Relaxed structures from a DFT study of vanadium (V, which isn't a vacancy) on Li's site in LiTaO3 (R3c)

They can include metastable forms and reference structures, such as a clean host or a free molecule. Learned potentials proposed many of the starting structures, and made any amorphous part.

A periodic cell (Li15O48Ta16V, charge +4), relaxed in r2SCAN with forces of up to 0.10 eV/Å left:
80
Lattice="5.1374 -8.8982 0 -5.1374 -8.8982 0 -5.1374 -2.9661 -9.201" pbc="T T T"
Li -7.642 -16.292 -9.177
Li -2.616 -16.266 -9.183
Li -5.144 -11.924 -9.186
V 0.006 -11.868 -9.036
Ta -5.138 -14.827 -8.456
Ta -7.6 -10.326 -8.474
Ta -2.664 -10.318 -8.471
Ta -5.142 -6.051 -8.479
O -4.257 -19.583 -7.624
O -1.464 -11.695 -7.618
O -4.551 -4.316 -7.627
O -4.118 -16.15 -7.519
O -6.79 -15.044 -7.518
O -1.647 -15.037 -7.521
O -4.494 -13.282 -7.525
O -6.702 -11.705 -7.519
O -4.203 -10.573 -7.479
O -7.051 -8.866 -7.48
O -1.914 -8.844 -7.53
O -4.145 -7.253 -7.486
Li -5.135 -17.784 -6.936
Li -2.571 -13.354 -6.937
Li -7.697 -13.343 -6.938
Li -5.132 -8.895 -6.727
Ta -2.591 -16.315 -6.161
Ta -5.122 -11.887 -6.159
Ta -2.558 -7.393 -6.159
Ta -0.001 -11.866 -6.058
O -3.609 -17.641 -5.218
O -3.226 -14.792 -5.187
O -6.125 -13.193 -5.186
O -0.973 -13.227 -5.195
O -3.47 -12.101 -5.207
O -5.751 -10.337 -5.229
O -0.689 -10.341 -5.196
O -3.579 -8.711 -5.227
O -6.076 -7.637 -5.221
O -0.923 -7.607 -5.185
O -3.194 -5.85 -5.215
O -3.473 -3.129 -5.194
Li -5.138 -14.827 -4.602
Li -2.644 -10.372 -4.637
Li -7.657 -10.318 -4.637
Li -5.102 -5.999 -4.633
Ta -2.58 -13.424 -3.891
Ta -5.138 -8.897 -3.882
Ta -0.053 -8.853 -3.893
Ta -2.502 -4.422 -3.889
O -1.661 -18.01 -2.942
O -1.573 -14.696 -2.857
O -4.206 -13.569 -2.894
O 0.948 -13.526 -2.891
O -1.904 -11.855 -2.896
O -4.114 -10.227 -2.941
O 0.969 -10.214 -2.893
O -1.66 -9.088 -2.859
O 0.626 -7.366 -2.896
O -4.49 -7.35 -2.941
O -1.554 -5.754 -2.894
O -1.895 -2.91 -2.863
Li -2.594 -16.337 -2.363
Li -5.102 -11.873 -2.372
Li -2.572 -7.375 -2.376
Li 0.005 -11.863 -2.229
Ta 0.096 -14.745 -1.667
Ta -2.536 -10.514 -1.677
Ta 2.448 -10.343 -1.669
Ta 0.003 -5.935 -1.605
O -0.61 -13.326 -0.608
O -3.608 -11.7 -0.621
O 1.577 -11.659 -0.605
O -0.963 -10.598 -0.602
O -3.503 -8.911 -0.557
O 1.956 -8.811 -0.628
O -1.018 -7.282 -0.624
O -3.472 -6.172 -0.617
O 1.677 -6.14 -0.621
O -0.658 -4.371 -0.628
O -0.831 -1.415 -0.55
O -0.802 -16.373 -0.549

A periodic cell (Li15O48Ta16V, charge +2, atomic moments summing to 1.9 μB), relaxed in r2SCAN with forces of up to 0.48 eV/Å left:
80
Lattice="5.1374 -8.8982 0 -5.1374 -8.8982 0 -5.1374 -2.9661 -9.201" pbc="T T T"
Li -7.676 -16.284 -9.164
Li -2.615 -16.301 -9.181
Li -5.121 -11.904 -9.178
V 0.049 -11.863 -8.992
Ta -5.136 -14.829 -8.47
Ta -7.619 -10.343 -8.489
Ta -2.63 -10.328 -8.499
Ta -5.17 -6.022 -8.517
O -4.221 -19.512 -7.566
O -1.493 -11.706 -7.608
O -4.53 -4.327 -7.619
O -4.121 -16.152 -7.524
O -6.785 -15.038 -7.521
O -1.65 -15.033 -7.517
O -4.492 -13.289 -7.526
O -6.7 -11.705 -7.519
O -4.198 -10.589 -7.5
O -7.046 -8.849 -7.506
O -1.924 -8.843 -7.526
O -4.138 -7.234 -7.508
Li -5.134 -17.776 -6.902
Li -2.573 -13.341 -6.91
Li -2.566 -4.454 -6.898
Li -5.124 -8.89 -6.784
Ta -2.58 -16.314 -6.163
Ta -5.136 -11.883 -6.162
Ta -2.559 -7.404 -6.167
Ta -0.001 -11.855 -6.068
O -3.594 -17.641 -5.227
O -3.217 -14.78 -5.205
O -6.14 -13.192 -5.204
O -0.985 -13.209 -5.21
O -3.478 -12.084 -5.219
O -5.767 -10.333 -5.232
O -0.685 -10.331 -5.202
O -3.58 -8.722 -5.231
O -6.069 -7.626 -5.22
O -0.923 -7.618 -5.203
O -3.208 -5.857 -5.231
O -3.482 -3.145 -5.199
Li -2.541 -19.242 -4.572
Li -5.142 -14.83 -4.612
Li -2.621 -10.371 -4.581
Li -5.115 -5.969 -4.577
Ta -2.581 -13.377 -3.879
Ta -5.139 -8.898 -3.88
Ta -0.014 -8.881 -3.87
Ta -2.549 -4.451 -3.871
O -1.654 -18.011 -2.937
O -1.575 -14.677 -2.888
O -4.218 -13.551 -2.906
O 0.933 -13.557 -2.904
O -1.918 -11.825 -2.918
O -4.119 -10.222 -2.939
O 0.995 -10.21 -2.915
O -1.645 -9.088 -2.885
O -4.496 -7.357 -2.936
O 0.651 -7.359 -2.913
O -1.558 -5.777 -2.908
O -1.919 -2.924 -2.904
Li -2.564 -16.34 -2.319
Li 0.015 -11.865 -2.252
Li -5.128 -11.844 -2.329
Li -2.588 -7.402 -2.323
Ta 0.03 -14.804 -1.605
Ta -2.547 -10.445 -1.623
Ta 2.537 -10.374 -1.604
Ta 0.005 -5.943 -1.611
O -0.913 -16.225 -0.584
O -0.632 -13.31 -0.616
O -3.583 -11.711 -0.627
O 1.563 -11.69 -0.618
O -0.937 -10.591 -0.611
O -3.311 -8.885 -0.603
O 1.935 -8.828 -0.635
O -0.99 -7.274 -0.623
O -3.475 -6.158 -0.625
O 1.668 -6.128 -0.625
O -0.664 -4.407 -0.625
O -0.91 -1.637 -0.623

A periodic cell (Li15O48Ta16V, atomic moments summing to 1.9 μB), relaxed in r2SCAN with forces of up to 0.19 eV/Å left:
80
Lattice="5.1374 -8.8982 0 -5.1374 -8.8982 0 -5.1374 -2.9661 -9.201" pbc="T T T"
Li -5.133 -11.861 -9.182
Li -7.701 -7.428 -9.174
Li -2.569 -7.405 -9.181
V 0.02 -11.863 -8.84
Ta -5.138 -14.829 -8.491
Ta -7.697 -10.383 -8.506
Ta -2.593 -10.366 -8.5
Ta -5.136 -5.952 -8.502
O -4.22 -19.408 -7.484
O -4.128 -16.139 -7.527
O -6.779 -15.046 -7.531
O -1.634 -15.014 -7.52
O -4.503 -13.29 -7.536
O -6.722 -11.701 -7.516
O -1.617 -11.738 -7.5
O -4.233 -10.585 -7.529
O -1.911 -8.866 -7.52
O -7.058 -8.827 -7.529
O -4.122 -7.271 -7.525
O -4.422 -4.439 -7.488
Li -5.145 -8.9 -6.883
Li -2.596 -13.373 -6.847
Li -0.003 -8.848 -6.845
Li -2.526 -4.464 -6.842
Ta -2.553 -16.328 -6.201
Ta -5.137 -11.859 -6.19
Ta 0.004 -11.859 -6.171
Ta -2.577 -7.421 -6.194
O -3.576 -17.624 -5.224
O -3.216 -14.781 -5.235
O -6.139 -13.192 -5.231
O -0.996 -13.21 -5.187
O -3.498 -12.077 -5.222
O -5.78 -10.328 -5.231
O -0.675 -10.334 -5.172
O -3.567 -8.74 -5.222
O -6.053 -7.617 -5.221
O -0.919 -7.616 -5.229
O -3.198 -5.882 -5.226
O -3.466 -3.147 -5.191
Li -2.561 -19.252 -4.581
Li -2.588 -10.394 -4.575
Li -5.117 -5.941 -4.586
Li 0.008 -5.933 -4.586
Ta -2.555 -13.381 -3.908
Ta -5.137 -8.897 -3.888
Ta -0.021 -8.902 -3.905
Ta -2.562 -4.429 -3.9
O -1.649 -18.006 -2.939
O -1.582 -14.69 -2.893
O -4.213 -13.558 -2.925
O 0.926 -13.558 -2.925
O -1.933 -11.822 -2.925
O -4.129 -10.224 -2.939
O 1.011 -10.211 -2.92
O -1.653 -9.082 -2.898
O -4.488 -7.361 -2.937
O 0.638 -7.373 -2.914
O -1.564 -5.762 -2.918
O -1.9 -2.924 -2.897
Li -5.107 -11.878 -2.308
Li 0 -11.861 -2.304
Li -2.572 -7.395 -2.299
Li 2.543 -7.436 -2.306
Ta 0.01 -14.815 -1.602
Ta -2.553 -10.41 -1.618
Ta 2.55 -10.383 -1.605
Ta 0.002 -5.931 -1.612
O -0.949 -16.188 -0.605
O -0.642 -13.3 -0.63
O -3.583 -11.706 -0.637
O 1.575 -11.703 -0.623
O -0.922 -10.585 -0.628
O -3.25 -8.865 -0.623
O 1.935 -8.834 -0.642
O -0.996 -7.246 -0.614
O -3.482 -6.139 -0.636
O 1.654 -6.137 -0.619
O -0.64 -4.404 -0.616
O -0.91 -1.627 -0.608

A periodic cell (Li15O48Ta16V, charge +1, atomic moments summing to 2.7 μB), relaxed in r2SCAN with forces of up to 0.11 eV/Å left:
80
Lattice="5.1374 -8.8982 0 -5.1374 -8.8982 0 -5.1374 -2.9661 -9.201" pbc="T T T"
Li -7.688 -16.296 -9.174
Li -2.587 -16.307 -9.175
Li -5.127 -11.884 -9.177
V 0.005 -11.862 -8.956
Ta -5.137 -14.83 -8.482
Ta -7.666 -10.368 -8.498
Ta -2.604 -10.355 -8.496
Ta -5.143 -5.973 -8.497
O -4.241 -19.476 -7.543
O -4.124 -16.146 -7.526
O -6.783 -15.045 -7.526
O -1.639 -15.029 -7.517
O -4.498 -13.292 -7.53
O -6.71 -11.701 -7.515
O -1.556 -11.728 -7.543
O -4.212 -10.588 -7.515
O -1.916 -8.856 -7.523
O -7.061 -8.85 -7.519
O -4.131 -7.253 -7.515
O -4.466 -4.383 -7.546
Li -5.133 -17.771 -6.883
Li -2.584 -13.357 -6.881
Li -2.548 -4.459 -6.877
Li -5.135 -8.896 -6.823
Ta -2.57 -16.318 -6.181
Ta -5.132 -11.871 -6.178
Ta -2.567 -7.415 -6.178
Ta 0.002 -11.867 -6.102
O -3.585 -17.635 -5.226
O -3.211 -14.78 -5.221
O -6.14 -13.189 -5.219
O -0.983 -13.21 -5.197
O -3.485 -12.081 -5.221
O -5.771 -10.33 -5.231
O -0.671 -10.338 -5.197
O -3.573 -8.733 -5.227
O -6.062 -7.626 -5.224
O -0.92 -7.621 -5.215
O -3.201 -5.871 -5.229
O -3.478 -3.144 -5.194
Li -2.547 -19.248 -4.575
Li -5.135 -14.829 -4.605
Li -2.602 -10.381 -4.576
Li -5.116 -5.96 -4.578
Ta -2.577 -13.366 -3.88
Ta -5.137 -8.898 -3.881
Ta -0.01 -8.882 -3.879
Ta -2.551 -4.448 -3.878
O -1.653 -18.007 -2.937
O -1.576 -14.674 -2.901
O -4.219 -13.556 -2.911
O 0.929 -13.55 -2.923
O -1.923 -11.823 -2.924
O -4.124 -10.224 -2.935
O 1 -10.214 -2.92
O -1.643 -9.09 -2.901
O -4.489 -7.356 -2.939
O 0.648 -7.36 -2.914
O -1.559 -5.772 -2.91
O -1.909 -2.924 -2.907
Li -5.121 -11.857 -2.313
Li 0.003 -11.863 -2.27
Li -2.577 -7.403 -2.311
Li 2.566 -7.427 -2.311
Ta 0.021 -14.81 -1.604
Ta -2.554 -10.413 -1.608
Ta 2.541 -10.381 -1.605
Ta 0 -5.933 -1.59
O -0.972 -16.164 -0.622
O -0.636 -13.299 -0.626
O -3.581 -11.712 -0.635
O 1.567 -11.701 -0.623
O -0.924 -10.589 -0.62
O -3.233 -8.869 -0.623
O 1.928 -8.834 -0.638
O -0.995 -7.264 -0.616
O -3.477 -6.142 -0.633
O 1.651 -6.129 -0.612
O -0.65 -4.401 -0.617
O -0.926 -1.658 -0.617

A periodic cell (Li15O48Ta16V, charge +3, atomic moments summing to 0.9 μB), relaxed in r2SCAN with forces of up to 0.11 eV/Å left:
80
Lattice="5.1374 -8.8982 0 -5.1374 -8.8982 0 -5.1374 -2.9661 -9.201" pbc="T T T"
Li -7.664 -16.29 -9.168
Li -2.616 -16.291 -9.174
V 0.018 -11.801 -8.993
Ta -5.136 -14.828 -8.462
Ta -7.592 -10.349 -8.498
Ta -2.667 -10.329 -8.471
Ta -5.17 -6.021 -8.512
O -4.242 -19.555 -7.617
O -1.507 -11.698 -7.592
O -4.561 -4.296 -7.643
O -4.121 -16.152 -7.519
O -6.782 -15.038 -7.513
O -1.651 -15.04 -7.517
O -4.491 -13.285 -7.523
O -6.698 -11.71 -7.514
O -4.22 -10.57 -7.484
O -7.058 -8.865 -7.498
O -1.924 -8.844 -7.534
O -4.143 -7.219 -7.498
Li -5.134 -17.78 -6.923
Li -2.571 -13.351 -6.935
Li -7.712 -13.348 -6.944
Li -5.138 -8.877 -6.755
Ta -2.59 -16.315 -6.162
Ta -5.129 -11.887 -6.157
Ta -2.557 -7.4 -6.166
Ta -0.013 -11.869 -6.066
O -3.602 -17.645 -5.224
O -3.216 -14.789 -5.188
O -6.128 -13.201 -5.191
O -0.974 -13.227 -5.193
O -3.474 -12.094 -5.209
O -5.764 -10.344 -5.221
O -0.685 -10.343 -5.195
O -3.582 -8.72 -5.234
O -6.073 -7.639 -5.225
O -0.929 -7.62 -5.192
O -3.205 -5.857 -5.218
O -3.481 -3.142 -5.208
Li -2.54 -19.231 -4.594
Li -2.631 -10.371 -4.603
Li -5.111 -5.996 -4.633
Li 0.003 -5.948 -4.609
Ta -2.578 -13.393 -3.873
Ta -5.138 -8.901 -3.883
Ta -0.024 -8.881 -3.873
Ta -2.514 -4.437 -3.894
O -1.65 -18.006 -2.935
O -1.58 -14.691 -2.858
O -4.217 -13.553 -2.897
O 0.938 -13.528 -2.896
O -1.917 -11.839 -2.905
O -4.113 -10.221 -2.939
O 1.003 -10.198 -2.895
O -1.645 -9.091 -2.868
O 0.636 -7.354 -2.91
O -4.495 -7.35 -2.942
O -1.564 -5.765 -2.897
O -1.911 -2.918 -2.892
Li -2.59 -16.346 -2.359
Li -2.578 -7.4 -2.365
Li -5.119 -11.843 -2.347
Li 0.014 -11.833 -2.241
Ta 0.083 -14.75 -1.658
Ta -2.552 -10.464 -1.628
Ta 2.534 -10.363 -1.609
Ta 0.011 -5.932 -1.616
O -0.838 -16.335 -0.554
O -0.619 -13.33 -0.602
O -3.588 -11.713 -0.619
O 1.576 -11.675 -0.609
O -0.943 -10.603 -0.609
O -3.377 -8.908 -0.574
O 1.948 -8.814 -0.627
O -0.993 -7.284 -0.626
O -3.473 -6.166 -0.624
O 1.67 -6.135 -0.62
O -0.668 -4.389 -0.627
O -0.867 -1.536 -0.595
Li 0.011 -8.959 -0.001

A periodic cell (Li15O48Ta16V, charge -2), relaxed in r2SCAN with forces of up to 0.46 eV/Å left:
80
Lattice="5.1374 -8.8982 0 -5.1374 -8.8982 0 -5.1374 -2.9661 -9.201" pbc="T T T"
Li -2.609 -7.451 -9.174
Li -7.645 -7.429 -9.164
Li -5.151 -11.799 -9.15
V -0.01 -11.879 -8.73
Ta -5.137 -14.828 -8.498
Ta -7.854 -10.474 -8.51
Ta -2.415 -10.478 -8.514
Ta -5.139 -5.743 -8.516
O -4.125 -16.121 -7.522
O -6.762 -15.066 -7.523
O -1.621 -15.002 -7.513
O -4.52 -13.307 -7.523
O -6.743 -11.697 -7.515
O -4.206 -10.629 -7.514
O -7.117 -8.857 -7.489
O -1.909 -8.9 -7.508
O -4.113 -7.203 -7.489
O -4.352 -19.318 -7.403
O -1.66 -11.91 -7.388
O -4.252 -4.365 -7.406
Li -5.137 -8.901 -7.046
Li -7.579 -13.363 -6.777
Li -2.64 -13.44 -6.774
Li -0.038 -8.782 -6.783
Ta -2.519 -16.361 -6.233
Ta -5.112 -11.799 -6.222
Ta -2.635 -7.436 -6.233
Ta 0 -11.868 -6.124
O -3.581 -17.596 -5.194
O -3.213 -14.786 -5.229
O -6.14 -13.182 -5.239
O -3.514 -12.087 -5.194
O -5.806 -10.32 -5.219
O -3.573 -8.765 -5.215
O -6.041 -7.603 -5.206
O -0.927 -7.624 -5.226
O -3.172 -5.899 -5.194
O -0.976 -13.243 -5.14
O -0.695 -10.337 -5.134
O -3.459 -3.127 -5.136
Li -2.583 -10.411 -4.568
Li 2.549 -10.343 -4.574
Li -5.093 -5.93 -4.569
Li -0.005 -5.927 -4.545
Ta -2.574 -13.405 -3.897
Ta -5.137 -8.898 -3.887
Ta -0.041 -8.864 -3.905
Ta -2.523 -4.425 -3.902
O -1.661 -17.97 -2.94
O -1.571 -14.699 -2.885
O -4.203 -13.575 -2.897
O 0.937 -13.563 -2.93
O -1.934 -11.831 -2.926
O -4.153 -10.25 -2.94
O 1.004 -10.208 -2.931
O -1.667 -9.086 -2.883
O -4.455 -7.374 -2.938
O 0.62 -7.37 -2.896
O -1.542 -5.742 -2.902
O -1.892 -2.911 -2.886
Li -0.002 -11.866 -2.346
Li -2.512 -7.373 -2.266
Li 2.521 -7.391 -2.253
Li 0.011 -3.021 -2.263
Ta 0.044 -14.812 -1.61
Ta -2.573 -10.426 -1.619
Ta 2.525 -10.355 -1.619
Ta 0.004 -5.934 -1.505
O -0.896 -16.208 -0.651
O -0.935 -1.573 -0.654
O -0.646 -13.312 -0.631
O -3.578 -11.751 -0.646
O 1.579 -11.703 -0.627
O -0.937 -10.578 -0.618
O -3.31 -8.913 -0.65
O 1.872 -8.825 -0.649
O -1.037 -7.245 -0.599
O 1.666 -6.16 -0.6
O -3.45 -6.115 -0.638
O -0.618 -4.386 -0.588

A periodic cell (Li15O48Ta16V, charge +4), relaxed in r2SCAN with forces of up to 0.12 eV/Å left:
80
Lattice="5.1374 -8.8982 0 -5.1374 -8.8982 0 -5.1374 -2.9661 -9.201" pbc="T T T"
Li -2.58 -7.478 -9.192
Li -7.642 -7.389 -9.195
Ta -5.135 -14.831 -8.469
Ta -2.619 -10.429 -8.412
Ta -7.727 -10.317 -8.416
Ta -5.075 -5.943 -8.419
O -4.134 -16.149 -7.487
O -6.776 -15.036 -7.485
O -1.628 -15.026 -7.524
O -4.49 -13.308 -7.487
O -6.717 -11.697 -7.53
O -4.242 -10.578 -7.474
O -1.92 -8.87 -7.527
O -7.043 -8.837 -7.48
O -4.125 -7.273 -7.485
O -4.176 -19.449 -7.406
O -1.622 -11.692 -7.404
O -4.475 -4.446 -7.417
Li -5.136 -8.886 -7.155
Li -2.539 -13.358 -6.884
Li -7.71 -13.314 -6.895
Li -0.02 -8.916 -6.883
Ta -2.617 -16.289 -6.196
Ta -5.135 -11.927 -6.205
Ta -0.004 -11.869 -6.204
Ta -2.52 -7.382 -6.201
O -3.536 -17.59 -5.159
O -3.23 -14.767 -5.21
O -6.149 -13.218 -5.215
O -1.032 -13.154 -5.165
O -3.554 -12.062 -5.153
O -5.854 -10.364 -5.182
O -0.595 -10.326 -5.165
O -3.523 -8.785 -5.189
O -6.044 -7.562 -5.183
O -0.902 -7.614 -5.204
O -3.194 -5.942 -5.157
O -3.513 -3.217 -5.156
Li -2.488 -10.456 -4.756
Li 2.459 -10.411 -4.755
Li -5.114 -5.83 -4.754
Li 0.003 -5.933 -4.487
Ta -5.136 -8.914 -4.158
Ta -2.594 -13.421 -3.899
Ta -0.052 -8.843 -3.897
Ta -2.493 -4.432 -3.903
O -4.208 -13.574 -2.885
O 0.928 -13.587 -2.915
O -1.95 -11.804 -2.924
O 1.035 -10.197 -2.917
O 0.624 -7.357 -2.892
O -1.55 -5.754 -2.884
O -1.912 -2.921 -2.855
O -1.572 -14.678 -2.85
O -1.645 -9.092 -2.845
O -1.472 -17.956 -2.713
O -4.249 -10.105 -2.731
O -4.544 -7.549 -2.706
Li 0.001 -11.853 -2.509
Li -2.506 -7.368 -2.303
Li 2.501 -7.382 -2.305
Li 0.007 -3.037 -2.301
Ta 0.061 -14.696 -1.639
Ta -2.489 -10.503 -1.641
Ta 2.432 -10.396 -1.635
Ta -0.002 -5.934 -1.542
V -5.141 -8.885 -1.298
O -0.836 -16.377 -0.605
O -0.666 -13.315 -0.575
O -3.55 -11.684 -0.574
O 1.582 -11.716 -0.582
O -0.922 -10.576 -0.581
O -3.495 -8.891 -0.619
O 1.941 -8.875 -0.576
O -1.07 -7.246 -0.605
O 1.666 -6.2 -0.596
O -3.52 -6.138 -0.572
O -0.603 -4.347 -0.608
O -0.809 -1.437 -0.626
Li -0.055 -8.858 -0.005

A periodic cell (Li37O114Ta38V, charge +4), relaxed in r2SCAN:
190
Lattice="7.706 10.3812 4.6005 12.8434 -1.483 -4.6005 -5.1374 11.8642 -4.6005" pbc="T T T"
V 7.706 10.379 -9.069
O 8.304 9.026 -7.655
O 6.237 10.537 -7.656
O 8.578 11.573 -7.656
Li 5.132 8.899 -6.884
Li 10.275 8.89 -6.883
Li 7.712 13.348 -6.884
Ta 10.303 5.925 -6.155
Ta 2.551 10.355 -6.155
Ta 10.264 14.854 -6.155
Ta 7.707 10.378 -6.094
O 12.203 2.96 -5.214
O 9.272 4.609 -5.218
O 6.79 5.713 -5.229
O 11.931 5.711 -5.216
O 4.499 7.469 -5.24
O 9.624 7.473 -5.247
O 6.712 9.036 -5.246
O 1.551 9.055 -5.216
O 11.83 9.057 -5.24
O -0.968 10.193 -5.212
O 4.23 10.172 -5.248
O 9.367 10.19 -5.247
O 1.926 11.909 -5.219
O 7.041 11.911 -5.247
O 12.206 11.918 -5.228
O 4.123 13.506 -5.229
O 9.264 13.493 -5.248
O 6.79 14.611 -5.241
O 11.921 14.62 -5.219
O 9.637 16.372 -5.216
O 11.884 17.982 -5.211
Li 10.287 2.98 -4.601
Li 2.563 7.419 -4.565
Li 12.841 7.404 -4.565
Li 0.008 11.841 -4.601
Li 7.714 16.313 -4.566
Li 12.822 16.313 -4.6
Li 7.713 7.395 -4.549
Li 5.119 11.864 -4.549
Li 10.286 11.876 -4.549
Ta 10.155 0.038 -3.913
Ta 7.725 4.438 -3.883
Ta 12.85 4.427 -3.868
Ta -0.02 8.899 -3.867
Ta 5.119 8.89 -3.874
Ta 10.289 8.882 -3.874
Ta 2.553 13.332 -3.882
Ta -2.473 13.427 -3.913
Ta 7.711 13.364 -3.874
Ta 12.841 13.364 -3.883
Ta 15.435 17.671 -3.913
Ta 10.287 17.809 -3.867
O 8.625 -0.182 -2.903
O 5.762 1.523 -2.919
O 10.939 1.499 -2.947
O 3.572 3.138 -2.936
O 8.712 3.101 -2.935
O 13.872 3.105 -2.935
O 6.056 4.23 -2.916
O 11.193 4.216 -2.939
O 3.217 5.991 -2.933
O 8.349 5.966 -2.923
O 13.477 5.958 -2.918
O 0.993 7.591 -2.918
O 6.144 7.577 -2.935
O 11.282 7.565 -2.928
O -1.677 8.677 -2.933
O 3.482 8.69 -2.928
O 8.631 8.683 -2.937
O 13.752 8.683 -2.932
O 0.626 10.44 -2.938
O 5.775 10.427 -2.938
O 10.914 10.427 -2.934
O 16.044 10.419 -2.936
O -1.599 12.018 -2.947
O 3.563 12.028 -2.923
O 8.713 12.028 -2.938
O 13.857 12.026 -2.916
O 0.901 13.147 -2.934
O 6.061 13.133 -2.934
O 11.206 13.143 -2.923
O 16.348 13.124 -2.918
O -1.9 14.863 -2.904
O 3.206 14.883 -2.916
O 8.355 14.882 -2.928
O 13.505 14.891 -2.937
O 1.009 16.491 -2.919
O 6.151 16.461 -2.932
O 11.297 16.48 -2.937
O 16.393 16.457 -2.904
O 3.502 17.581 -2.935
O 8.647 17.588 -2.918
O 13.778 17.619 -2.947
O 10.923 19.355 -2.934
Li 10.282 5.92 -2.312
Li 15.356 5.901 -2.278
Li 0.004 5.993 -2.279
Li 5.15 5.952 -2.269
Li 2.557 10.377 -2.311
Li 7.706 10.379 -2.285
Li 12.819 10.378 -2.27
Li 5.15 14.805 -2.27
Li 10.279 14.837 -2.311
Li 7.759 19.242 -2.279
Li 7.668 1.5 -2.229
Li 0.036 14.85 -2.229
Li 15.413 14.786 -2.23
Ta 0.096 3.076 -1.713
Ta 17.837 7.437 -1.713
Ta 5.187 20.622 -1.713
Ta 10.289 2.917 -1.609
Ta 5.145 2.995 -1.61
Ta 2.565 7.407 -1.575
Ta 7.71 7.412 -1.59
Ta 12.851 7.41 -1.576
Ta -0.046 11.873 -1.608
Ta 5.136 11.859 -1.59
Ta 10.274 11.865 -1.591
Ta 15.381 11.852 -1.61
Ta 2.593 16.288 -1.61
Ta 7.704 16.318 -1.576
Ta 12.877 16.346 -1.608
O 4.08 1.597 -0.67
O 17.125 11.629 -0.67
O 1.915 17.91 -0.668
O 1.626 -0.012 -0.588
O 1.652 2.743 -0.628
O 6.761 2.743 -0.625
O 4.489 4.485 -0.604
O 9.624 4.467 -0.636
O 1.549 6.085 -0.637
O 6.688 6.102 -0.624
O 11.842 6.08 -0.628
O 4.205 7.214 -0.606
O 9.356 7.193 -0.625
O 14.505 7.194 -0.639
O 1.916 8.946 -0.628
O 7.068 8.945 -0.637
O 12.2 8.93 -0.607
O 17.346 8.953 -0.629
O 19.746 10.307 -0.589
O 4.122 10.544 -0.624
O 9.267 10.544 -0.637
O 14.419 10.539 -0.605
O 6.784 11.648 -0.638
O 11.92 11.635 -0.624
O 1.628 11.673 -0.636
O 4.512 13.4 -0.625
O 9.641 13.401 -0.625
O 14.791 13.378 -0.626
O 1.566 15.016 -0.625
O 6.715 14.995 -0.606
O 11.868 14.995 -0.636
O 4.212 16.112 -0.605
O 9.361 16.11 -0.629
O 7.066 17.858 -0.637
O 4.118 19.44 -0.63
O 1.748 20.84 -0.588
Li 5.15 8.915 -0.079
Li 10.25 8.894 -0.084
Li 7.72 13.323 -0.083
Li 7.672 4.44 0.002
Li 2.565 4.499 0.032
Li 15.368 8.866 0.031
Li 12.866 13.317 0.002
Li 2.581 13.376 0.003
Li 5.184 17.77 0.031
Ta 10.258 5.84 0.647
Ta 2.5 10.437 0.647
Ta 10.361 14.858 0.646
Ta 5.137 5.934 0.724
Ta 7.706 10.379 0.693
Ta 12.839 10.375 0.723
Ta 5.143 14.825 0.723
O 3.489 5.717 1.684
O 10.938 7.422 1.679
O 5.799 7.475 1.715
O 8.709 9.043 1.652
O 3.531 9.057 1.68
O 13.853 9.058 1.682
O 6.047 10.179 1.652
O 11.176 10.177 1.714
O 8.362 11.915 1.652
O 6.146 13.483 1.713
O 8.651 14.657 1.68
O 5.777 16.362 1.683
Li 7.725 7.371 2.19
Li 5.092 11.865 2.187
Li 10.301 11.898 2.183
